According to r2SCAN+D3(BJ)-ATM+SOC, the neutral nitrogen interstitial in GaCuPdY$_3$Mg$_3$ (P3, trigonal) (simulation box of 27 atoms) has a density of states within about 0.4 eV of the Fermi level of 0.630 states/eV per atom. At the HSE06 level, Hf substituting for Ca (14-fold site) in Ca3Pd2 (R-3) (1 in 18) shows a density of states within about 0.4 eV of the Fermi level of 0.377 states/eV per atom. According to BEEF-vdW, NiCoIr$_6$ (C2/m, monoclinic) has a density of states within about 0.4 eV of the Fermi level of 1.170 states/eV per atom, a spin polarisation near the Fermi level of -5.76 % and a largest spin moment on one atom of 1.522 μB. At the r2SCAN+rVV10 level, silver incorporated on the nickel sublattice (next to 4 Fe, 4 Ni and 4 Zn) in Zn$_3$Ni$_4$Fe (P4/mmm, tetragonal) (25% Ag doping) shows a density of states within about 0.4 eV of the Fermi level of 0.469 states/eV per atom, a spin polarisation near the Fermi level of -33.55 %, a net spin moment of the cell of 3.441 μB and a largest spin moment on one atom of 3.123 μB. At the mBEEF level, iron incorporated on the tantalum sublattice (site 3 of 3) in alpha-pentatantalum trisilicide (I4/mcm, tetragonal) (10% Fe doping) shows a density of states within about 0.4 eV of the Fermi level of 0.387 states/eV per atom, a spin polarisation near the Fermi level of -0.47 %, a net spin moment of the cell of 3.183 μB and a largest spin moment on one atom of 2.860 μB. According to HSE06, SrMg6Zn4 (P-6m2) has a density of states within about 0.4 eV of the Fermi level of 0.327 states/eV per atom. At the r2SCAN level, a neutral Pt vacancy (site 2 of 5) in NbMnPt14 (P4/mmm) (32-atom cell) shows a density of states within about 0.4 eV of the Fermi level of 0.981 states/eV per atom, a spin polarisation near the Fermi level of 5.97 % and a largest spin moment on one atom of 4.148 μB. At the r2SCAN level, manganese incorporated on the nickel sublattice in Cu$_2$Ni$_3$Y (P6/mmm, hexagonal) (substituted fraction x = 1/18) shows a density of states within about 0.4 eV of the Fermi level of 0.705 states/eV per atom, a spin polarisation near the Fermi level of -10.81 %, a net spin moment of the cell of 5.209 μB and a largest spin moment on one atom of 3.746 μB. At the HISS level, titanium incorporated on the zirconium sublattice in MoZr$_2$B$_6$ (P6/mmm, hexagonal) (substituted fraction x = 1/12) shows a density of states within about 0.4 eV of the Fermi level of 0.233 states/eV per atom, a spin polarisation near the Fermi level of 4.23 % and a largest spin moment on one atom of 0.661 μB. At the r2SCAN+SOC level, magnesium incorporated on the indium sublattice (site 1 of 3) in In$_6$Ir (P4/mmm, tetragonal) (substituted fraction x = 1/24) shows a density of states within about 0.4 eV of the Fermi level of 0.408 states/eV per atom. According to r2SCAN, a neutral C interstitial in CeC3O6H3 (R3m) (26-atom cell) has a density of states within about 0.4 eV of the Fermi level of 0.147 states/eV per atom, a spin polarisation near the Fermi level of 98.55 %, a net spin moment of the cell of 2 μB and a largest spin moment on one atom of 0.582 μB. According to vdW-DF3-opt2, Al$_4$CuMo (P4/mmm, tetragonal) has a density of states within about 0.4 eV of the Fermi level of 0.508 states/eV per atom. According to rev-vdW-DF2, a Ti_{Zr} center in V2TaZrGe2 (P4mm) (1 in 4) has a density of states within about 0.4 eV of the Fermi level of 0.507 states/eV per atom. At the r2SCAN level, Ga substituting for Al (site 1 of 3) in Pt2NiAl3 (P-4m2) (1 in 12) shows a density of states within about 0.4 eV of the Fermi level of 0.474 states/eV per atom. According to HSE06, Sn$_2$Cu$_2$AgNi$_3$ (P-4m2, tetragonal) has a density of states within about 0.4 eV of the Fermi level of 0.376 states/eV per atom. According to MS-PBEl, bismuth incorporated on the antimony sublattice in Pt$_7$MgSb$_2$P$_2$ (C2/m, monoclinic) (substituted fraction x = 1/8) (remark: doubtful) has a density of states within about 0.4 eV of the Fermi level of 0.383 states/eV per atom. At the PBEsol level, a neutral copper vacancy in Cu$_2$Pd$_7$ (P-31m, trigonal) (simulation box of 27 atoms) shows a density of states within about 0.4 eV of the Fermi level of 1.348 states/eV per atom. At the HSE06 level, CsCl-type iron monoaluminide shows a density of states within about 0.4 eV of the Fermi level of 0.761 states/eV per atom, a spin polarisation near the Fermi level of -83.73 % and a largest spin moment on one atom of 1.000 μB. Measurements on it find an ordered moment of 0 μB (for Fe). According to r2SCAN, lead incorporated on the aluminum sublattice (site 2 of 3) in Al$_3$CuTi$_2$ (P3m1, trigonal) (16.7% Pb doping) has a density of states within about 0.4 eV of the Fermi level of 0.730 states/eV per atom. According to LDA, Sb$_2$AsS$_2$ (C2/m, monoclinic) has a density of states within about 0.4 eV of the Fermi level of 0.049 states/eV per atom. At the mBEEF level, Pd5SnSe (P4/mmm) shows a density of states within about 0.4 eV of the Fermi level of 0.550 states/eV per atom. According to HISS, a neutral Cu vacancy (next to 2 Al, 4 Cu and 5 Pt) in Pt4Cu3Al3 (P1) (30-atom cell) has a density of states within about 0.4 eV of the Fermi level of 0.296 states/eV per atom. According to PBEsol, Ag$_{16}$SiGe (C2/m, monoclinic) (remark: doubtful) has a density of states within about 0.4 eV of the Fermi level of 0.259 states/eV per atom. According to r2SCAN, Ti3NbAl6Pt6 (Pmm2) has a density of states within about 0.4 eV of the Fermi level of 0.590 states/eV per atom, a shear modulus (Hill average) of 77.00 GPa, a Young's modulus (Hill average) of 201.0 GPa, an energy of mixing from Nb2Al3Pt3 and Ti2Al3Pt3 in the Pmmn structure of -13.36 meV/atom, a Poisson's ratio (Hill average) of 0.305 and a longitudinal speed of sound in a polycrystal of 5.088 km/s.